Calculated properties

When ZnSe (F-43m) is measured, the volume is 22.76 Å³/atom (diffraction). At the GGA-PBE level, sphalerite ZnSe shows a volume per atom of 23.6 A^3/atom. At the PET-OMAD-S (machine-learned potential) level, IrPt (P4/mmm) shows a volume per atom of 14.5 A^3/atom. When LaP (Fm-3m) is measured, the volume is 27.34 Å³/atom (diffraction). According to MS2, rock-salt LaP (#225) has a volume per atom of 27.6 A^3/atom. As measured, BaCl2 (Fm-3m) at ambient pressure has a volume of 32.95 Å³/atom (diffraction). At the SCAN level, cubic BaCl2 (#225) (6 GPa) shows a volume per atom of 28.6 A^3/atom.